Calculated properties

Formula	Space group	observed	Theory	Remark	Calculated band gap E_g [eV]
Ag2 Mg1 S4 Si1	I-42m, #121	-	DFT-HSE06	-	2.6
NaLiBe3O4	I4/m	-	DD-RSH-CAM	-	9.9
BaAg2GeS4	I-42m	band gap = 2.12 eV (tetragonal)	an optimally tuned hybrid with spin-orbit coupling	-	2.1
Gd2 O3	R-3c, #167	Gd2 O3 (Ia-3): band gap = 5.3 eV (approximate)	DFT-r2SCAN	-	4.5
Li3DyAs2	P-3m1	-	DFT-r2SCAN	4f levels left out	0.4
As23 Co7 Mn1 S1	P1, #1	-	DFT-HSE06	-	0.1
Cd3 In1 Li1 S5	Pm, #6	-	r2SCAN+rVV10	-	1.4
Ir8 Li3 Si8 Ta5 Ti3	R3m, #160	-	an optimally tuned hybrid with spin-orbit coupling	-	0.8
As1 Hf1 Ni1	P6_3/mmc, #194	-	DFT-r2SCAN	-	0.0
As3 O15 Ta2 V1	P2/c, #13	-	DFT-HSE06	-	3.6
KTl6MoP8O16F16	C2/m	-	DFT-HSE06	-	1.1
Ca6 Li2 Mg3 S12 Zr1	C2, #5	-	DD-RSH-CAM with spin-orbit coupling	-	3.7
Al3 Cu2 I2 Li3 Se6	I-43m, #217	-	DFT-HSE06	-	3.0
Ca3N4	C2/m	-	DFT-HSE06	-	0.2
Cs1 La2 Na1 Sb8 Th5	P2/m, #10	-	DFT-HSE06	-	0.0
Ho1 Te2	Pnnm, #58	-	DFT-HSE06	4f levels left out	0.7
Ag3 S6 Sb2 Sc1	P-31c, #163	-	r2SCAN+rVV10	-	1.2
Bi3 Li2 Rb1 S3 Se3	C2/m, #12	-	DFT-HSE06	-	1.9
As1 B1	R3m, #160	As1 B1 (cubic (zinc blende), F-43m): band gap = 1.82 eV (single crystal, 300 K, UV-visible absorption)	DFT-HSE06	-	1.8
ordered Mg1.4Zn0.6NiO3	Imm2, #44	-	DFT-HSE06	-	4.1
N3 Re1 V2	P-6m2, #187	-	DFT-r2SCAN	-	0.0
Cu3 Ga2 Ir1 O6	P6_3/mcm, #193	-	DFT-r2SCAN	-	1.2
Al4 Ga2 O9	P-3c1, #165	-	DFT-HSE06	-	6.6
Hg1 O2 Pd1	P2_1/c, #14	-	DFT-HSE06	-	2.4
Zn(OH)F	Pnma	Zn(OH)F (Pna21): optical gap = 3.6 eV (298 K, direct transition assumed in Tauc analysis, UV-Vis Tauc plot)	DFT-HSE06	-	5.1
Al1 Cu1 Te2	Pmc2_1, #26	Al1 Cu1 Te2 (I-42d): band gap = 2.06 eV (approximate)	DD-RSH-CAM with spin-orbit coupling	-	1.8
Ba3 Ir6 O19 Rb1	P2_1, #4	-	DFT-r2SCAN	-	0.0
ordered WSiSe0.5S3.5	Pc, #7	-	an optimally tuned hybrid with spin-orbit coupling	-	2.2
ordered In0.8Ga0.2As	P2_1, #4	In0.8Ga0.2As (alloy, F-43m): band gap = 0.51 eV (film, 300 K, direct; epitaxial single crystal on (100) GaAs, n = 1e17-1e18 cm-3, electroreflectance)	DFT-HSE06	-	0.5
Mg1 O3 Sn1	Ibca, #73	Mg1 O3 Sn1 (phase not stated): optical gap = 3.38 eV (film, direct allowed, spray-deposited from 1:1 Mg:Sn solution, annealed at 500 C, Tauc plot)	DFT-HSE06	-	4.0
Hf2 Hg1	P6_3/mmc, #194	-	DFT-r2SCAN	-	0.0
ordered Mg0.8Zn0.2O	C2/m, #12	-	DD-r2SCANH with spin-orbit coupling	-	7.2